DFT results

According to PBE, Lu₂Co₁₇B₃ (space group No. 166) has an energy of formation of -0.1 eV per atom.
According to r²SCAN+D3(BJ), Na (space group Im-3m) has a volume of 37 Å³ per atom. Experimentally, it has a volume of 37.71 Å³/atom (5 K, diffraction).
According to Stillinger-Weber (force field), HgZnS2 (space group R3m) (+1% biaxial strain in the (0001) plane) has a lowest optical phonon at the zone centre (negative if imaginary) of 76.54 cm⁻¹.
According to PBE+D3(BJ), InGa₃Se₄ (space group No. 156) (+2.4% uniaxial strain along [11-20]) has an energy relative to the unstrained cell of 3.245 meV/atom and a uniaxial stress, positive in tension of 1.669 GPa.